At the GFN1-xTB (tight binding) level, hexagonal ordered Si0.5Sn0.5 [P63mc, No. 186] (under 2 GPa) shows a volume of 26.6 Å³/atom.
According to hybrid DFT (HSE06), Na2HgSiS4 [I-42m] (on the lattice of Na2HgSiSe4) (remark: without LO-TO splitting) has a highest zone-center phonon frequency of 476 cm-1.
At the MACE-MPA-0 (machine-learned potential) level, tetragonal Ta3VMo2 [P4/mmm, No. 123] shows a lowest optical phonon at the zone centre (negative if imaginary) of 68.93 cm⁻¹.
According to HSE12s+SOC, tetragonal YTiAl [P4/nmm, No. 129] (constrained to the YHfAl lattice) has a density of states within about 0.2 eV of the Fermi level of 0.836 states/eV per atom.
According to hybrid DFT (HSE06), rhombohedral Sr2PtCu3 [R-3m, No. 166] (remark: without LO-TO splitting) has a highest zone-center phonon frequency of 156 cm-1.
According to DFT (r2SCAN), tetragonal PbVO2H [P4/mmm, No. 123] (constrained to the BaVO2H lattice) has a mean distance to the nearest neighbour of 2.139 Å and a mean distance from the Pb site to its 12 nearest neighbours of 2.806 Å.
According to PET-MAD-S 1.6 (machine-learned potential), cubic TiAuAl [F-43m, No. 216] has a volume of 18.7 Å³/atom.
According to DFT-PBEsol, tetragonal CaRhGa [P4/nmm, No. 129] has a lowest optical phonon at the zone centre (negative if imaginary) of 118.6 cm⁻¹.
Experiment gives unstrained PtSi (Pnma) a volume of 14.95 Å³/atom (diffraction). At the hybrid DFT (HSE06) level, MnP-type PtSi (-2% axial strain in the [001] direction) shows a volume of 14.8 Å³/atom.
At the hybrid DFT (HSE06) level, tetragonal HfZrMoRh [P4mm, No. 99] shows an elastic Debye temperature of 275.3 K.
According to DFT (LDA), CuGaC4PN3 [R3m] has a volume of 20.6 Å³/atom.
According to HISS, Cd2HgMgSSe3 [Pm] has a volume of 27.1 Å³/atom.
According to vdW-DF3-opt1, monoclinic ordered BiBr2I0.5Cl0.5 [Cm, No. 8] has a volume of 35.4 Å³/atom.
At the DFT-PBEsol level, NiAs-type MgSe [P63/mmc] (+0.75% biaxial strain in the (0001) plane) (remark: without LO-TO splitting) shows a highest zone-center phonon frequency of 368 cm-1.
According to DFT-PBEsol, trigonal HfTi2SiC4 [P3m1, No. 156] (+1.6% biaxial strain parallel to (0001), zero out-of-plane strain) has a theoretical smallest direct gap of 0.874 eV.
According to DFT (LDA), BeZnTe2 [Cm] (remark: doubtful: it includes the strain energy of another functional's geometry) has a formation energy of -0.36 eV/atom.